Simulation summary

orthorhombic iron diarsenide (FeAs2) [Pnnm] / r2SCAN, from the elastic constants / vL (polycrystal): 6.49 km s⁻¹ / polycrystalline transverse sound velocity: 4.09 km s⁻¹ / Debye temperature θD calculated from elastic constants: 539 K; vs experiment: Debye temperature = 510 K (single crystal, calorimetric, specific heat)